Calculated properties

formula & symmetry & case & theory & result & measured \\
\hline
MnPdO4 & P21/c & - & LDA & highest spin moment of any atom 2.244 μ_B & - \\
Ga4Al3P4As3 & R3m & neutral As-on-Ga antisite (site 3 of 4), 42-atom cell, from the pure elements & r2SCAN & defect formation enthalpy ΔHf 2.68 eV & - \\
hexagonal perovskite Ba5Nb4O15 & - & - & MACE-MPA-0 (machine-learned potential) & volume per atom 15.1 Å3/atom & volume = 14.28 Å³/atom (298 K, diffraction) \\
Sn3Si5CGe7 & Cm & neutral Si-site vacancy (site 3 of 5), simulation box of 48 atoms & TM & average DOS within approximately ±0.4 eV of the Fermi level 0.175 states/eV per atom & - \\
CdZn5S3Se3 & R3 & neutral Se-site vacancy, 24-atom cell, chemical potentials of the pure elements & LDA & defect formation enthalpy ΔHf 2.83 eV & - \\
CoPSe & Pca21 & - & HSE06 & computed largest spacing between adjacent energy levels near the Fermi level 1.694 eV; computed energy gap between occupied and unoccupied states 1.694 eV & - \\
RbMnCl2Br & I4/mcm & - & r2SCAN & a 7.047 angstrom; lattice constant c 10.83 angstrom & - \\
La2Rh2Zn(001) surface & C2/c & 3.8 Å thick & r2SCAN+D3(BJ) & electron work function 2.78 eV & - \\
Mg3Hf2TiN6 & C2/m & (100) surface, 6.6 Å film & HSEsol & computed Eg 1.82 eV & - \\
Sc3Te2Se2 & P-1 & Y substituting for Sc (next to 3 Se and 3 Te), 1 in 12 & r2SCAN & energy of substitution -0.40 eV & - \\
ε-indium monoselenide & P-6m2 & free-standing 2D crystal, number of layers: 2 & r2SCAN+D3(BJ) & avg. NN distance rNN 2.645 angstrom; thickness between the outermost atoms 13.79 angstrom; average interlayer spacing 8.461 angstrom & - \\
ordered Ga0.6Al0.4P0.2Sb0.8(11-20) surface & R3m & 8.5 Å thick & HISS+SOC & computed Eg (direct) 1.843 eV & - \\